Simulation summary

[SCAN+rVV10] calcium indium gallium fluoride (CaInGaF6) (space group P312), neutral interstitial H, 27 atoms per supercell: net spin magnetic moment per cell = 1 μB, largest single-site spin moment (m_max) = 0.378 μB
[PBEsol] La2Pd2Pt4Ga intermetallic (space group C2): formation energy from the elements = -0.90 eV/atom
[r2SCAN+rVV10] iridium silicide (IrSi) (space group P21/c), (100) face, film 12.6 angstroms in thickness: vacuum work function = 5.14 eV; vs measured: IrSi (Pnma): work function = 5.08 eV (photoemission in UHV)
[HSE06] ScNaNbVO7 (space group P1): mixing energy relative to ScNaV2O7 and ScNaNb2O7 in the C2 structure = 9.321 meV/atom
[SevenNet-l3i5 (machine-learned potential)] Ti6O (space group Cmmm): formation energy from the elements = -0.77 eV/atom
[LDA] SnGe5 (space group P21/m), Si substituting for Sn, 1 in 8: electronic DOS in a window of about ±0.4 eV centered on the Fermi energy = 0.067 states/eV per atom
[r2SCAN] Sc5Ru4Ga intermetallic (space group P4/mmm), (110) face, film 9.1 angstroms in thickness: average nearest-neighbor distance = 2.696 Å, slab thickness d between the centres of the outermost atoms = 7.069 Å, minimum distance between any two atoms = 2.612 Å
[HSE06] Y2ZnIn (space group Fm-3m), (110) surface, 10.3 Å film (remark: doubtful): electronic DOS in a window of about ±0.2 eV centered on the Fermi energy = 0.728 states/eV per atom
[SevenNet-l3i5 (machine-learned potential)] lanthanum gold germanide (LaAu2Ge2) (space group P4/nmm), neutral interstitial O, pure-element reservoirs, 40-atom supercell: formation enthalpy = -2.17 eV
[SevenNet-l3i5 (machine-learned potential)] Ga2AsSb (space group P1), In at the Ga position (site 8 of 8), 1 of 16 replaced: energy of substitution = 0.15 eV
[HSE06] Bi3AsTe3(010) surface (space group P21/m), film 6.5 angstroms in thickness (remark: doubtful: it includes the strain energy of another functional's geometry): surface energy γ = 0.32 J/m2
[HSE06] gold gallium tin antimonide (Au4GaSnSb2) (space group I4/mmm), (100) face, film 8.4 angstroms in thickness (remark: doubtful: it includes the strain energy of another functional's geometry): surface energy γ = 0.33 J/m2
[r2SCAN+D3(BJ)] zirconium titanium telluride (ZrTiTe4) (space group C2/m), 2D slab, 1-layer-thick film (remark: doubtful): vacuum work function = 4.93 eV
[BEEF-vdW] HfCu2In intermetallic (space group Fm-3m), (110) face, film 8.9 angstroms in thickness: electronic DOS in a window of about ±0.2 eV centered on the Fermi energy = 0.474 states/eV per atom
[MACE-MPA-0+D3(BJ) (machine-learned potential)] Y4Cu4O4Se3S (space group I4mm): arithmetic mean of the Voigt and Reuss shear moduli = 34.18 GPa, VRH-averaged elastic modulus E = 89.19 GPa, Γ-point frequency of the computational cell's topmost phonon branch = 558.4 cm^-1, mixing energy relative to YCuOSe and YCuOS in the P4/nmm structure = 2.235 meV/atom, ν (Hill average) = 0.305, longitudinal wave speed cL in a polycrystal = 4.431 km/s
[TM] Y3Co2Al9 intermetallic (space group C2/m), neutral Al-on-Y antisite defect (12-fold site), pure-element reservoirs, 28-atom supercell (remark: doubtful: it includes the strain energy of another functional's geometry): formation enthalpy = 2.87 eV
[vdW-DF-C09] fluorite-type PtSn2, Ir at the Pt position, 1 of 8 replaced (remark: doubtful): electronic DOS in a window of about ±0.4 eV centered on the Fermi energy = 0.323 states/eV per atom
[r2SCAN] CaZn3Al intermetallic (space group I4mm), (100) face, film 4.2 angstroms in thickness: vacuum work function = 3.50 eV
[HSE06] Sc7Hf2 intermetallic (space group P-31m): electronic DOS in a window of about ±0.4 eV centered on the Fermi energy = 1.121 states/eV per atom, arithmetic mean of the Voigt and Reuss shear moduli = 26.94 GPa, VRH-averaged elastic modulus E = 70.84 GPa, C11 = 120.0 GPa, C12 = 46.42 GPa, C13 = 22.03 GPa
[HSE06] BaSbGaS4 (space group P21/m), neutral vacant S site (site 2 of 3), 28 atoms per supercell: calculated largest gap near EF = 2.279 eV, calculated highest occupied to lowest unoccupied eigenvalue gap = 2.279 eV
[PBEsol] chromium titanium telluride (CrTi2Te4), (110)-oriented film, ≈7-Å-thick layer, indices in the ordered crystal's lattice basis: electronic DOS in a window of about ±0.2 eV centered on the Fermi energy = 0.685 states/eV per atom, spin polarisation in the vicinity of the Fermi level = -14.99 %, largest single-site spin moment (m_max) = 3.349 μB
[r2SCAN] Sc2Ag3 intermetallic (space group I4/mmm), (110) face, film 7.4 angstroms in thickness: average nearest-neighbor distance = 2.853 Å, slab thickness d between the centres of the outermost atoms = 4.922 Å, minimum distance between any two atoms = 2.823 Å
[optB88-vdW] AuCu4Sn intermetallic (space group F-43m): electronic DOS in a window of about ±0.4 eV centered on the Fermi energy = 0.372 states/eV per atom
[HSE06] mercury tin sulfide (HgSnS) (space group P3m1), (11-20) face, film 7.9 angstroms in thickness: calculated lowest direct bandgap = 1.747 eV
[SevenNet-l3i5 (machine-learned potential)] TiRu2Ni3Al4 intermetallic (space group P4mm): formation energy from the elements = -0.70 eV/atom
[BLYP] vanadium cobalt nickel silicide (V2CoNi2Si4) (space group P3m1), (11-20) face, film 3.8 angstroms in thickness: magnetization M = 0.55 Bohr magnetons per atom
[r2SCAN] Y6PdCu5 intermetallic (space group Cmmm), (010) face, film 7.3 angstroms in thickness: electronic DOS in a window of about ±0.2 eV centered on the Fermi energy = 0.822 states/eV per atom
[r2SCAN] hafnium gallium tin nitride (Hf4GaSnN2) (space group P-6m2): calculated Eg = 0.00 eV
[optB88-vdW] Ba2Au5Ga intermetallic (space group I4mm), (100) face, film 16.3 angstroms in thickness (remark: doubtful): electronic DOS in a window of about ±0.2 eV centered on the Fermi energy = 0.355 states/eV per atom
[HSE03] Pb4SnTe5 (space group Immm), (100) surface, 9.1 Å film: EA = 3.69 eV
[PET-OMat-S (machine-learned potential)] mercury phosphide (HgP2) (space group Cm): formation energy from the elements = 0.01 eV/atom
[MACE-MPA-0 (machine-learned potential)] PdAuAgIn intermetallic (space group I-4m2), Pt at the Pd position, 1 of 8 replaced: energy of substitution = 0.23 eV